First-principles data

According to GGA-PBEsol, Li2HfO3 [C2/c] has a volume of 9.8 Å³ per atom. According to PET-MAD-S 1.6 (machine-learned potential), Ti2CN [R-3m] has a volume of 9.9 Å³ per atom. According to PET-OMat-S+D3(BJ) (machine-learned potential), ordered In0.5Al0.5P [P-4m2] has a volume of 22.7 Å³ per atom. According to revPBE+D3(BJ), Li2GaAlO4 [C2/m] has a volume of 8.3 Å³ per atom. According to r²SCAN, zinc-blende AgCl has a volume of 26.8 Å³ per atom. Experiment gives AgCl (Fm-3m) a volume of 21.33 Å³/atom (diffraction). According to SevenNet-l3i5+D3(BJ) (machine-learned potential), BaSrZrTiO6 [F-43m] has a volume of 13.6 Å³ per atom. At the TPSS level, Al [Fm-3m] shows a volume of 16.1 Å³ per atom. In the lab, Al (Fm-3m) shows a volume of 16.60 Å³/atom (diffraction). At the MACE-MPA-0 (machine-learned potential) level, LaY3Al4O12 [Im-3m] shows a volume of 10.5 Å³ per atom. According to PET-OMat-S (machine-learned potential), hexagonal La2O3 [P-3m1] has a volume of 16.6 Å³ per atom. In experiments on La2O3 (Ia-3), the volume is 18.62 Å³/atom (diffraction). According to PET-OMAD-S (machine-learned potential), Cd2ZnSSe2 [Cm] has a volume of 24.9 Å³ per atom. According to LDA, D022 NbAl3 [I4/mmm] has a volume of 15.3 Å³ per atom. According to LDA, Si2GeN4 [P21/m] has a volume of 10.9 Å³ per atom. At the SevenNet-0 (machine-learned potential) level, TiWN [P3m1] shows a volume of 11.9 Å³ per atom. At the PET-MAD-S 1.6 (machine-learned potential) level, GaSnTe2 [P4/mmm] shows a volume of 29.3 Å³ per atom. At the GGA-PBEsol level, Mg6P3BrCl2 [R32] shows a volume of 23.0 Å³ per atom. At the rev-vdW-DF2 level, Nb4S3Se2Te3 [Pm] shows a volume of 23.4 Å³ per atom. According to GGA-PBEsol, Sc2NiAl3 [P-3m1] has a volume of 16.3 Å³ per atom. At the GGA-PBE level, β-Li2SO4 [P21/c] shows a volume of 12.6 Å³ per atom. When Li2SO4 (P21/c) is measured, the volume is 11.70 Å³/atom (diffraction). At the PET-MAD-S 1.6+D3(BJ) (machine-learned potential) level, rhombohedral Al4C3 shows a volume of 11.4 Å³ per atom. Measurements on Al4C3 (R-3m) find a volume of 11.42 Å³/atom (diffraction). At the GGA-PBEsol level, Cs2PbGeBr6 [Fm-3m] shows a volume of 36.4 Å³ per atom. At the GFN1-xTB (tight binding) level, ordered Si0.5Sn0.25Ge0.25 [P2_1/m] shows a volume of 24.9 Å³ per atom. According to GGA-PBEsol, Mg2Ag [I4/mmm] has a volume of 19.1 Å³ per atom. At the GGA-PBE level, TiTaSi4 [F222] shows a volume of 14.5 Å³ per atom. At the LDA level, Sn2Ge2SeS2Te [Pm] shows a volume of 24.0 Å³ per atom.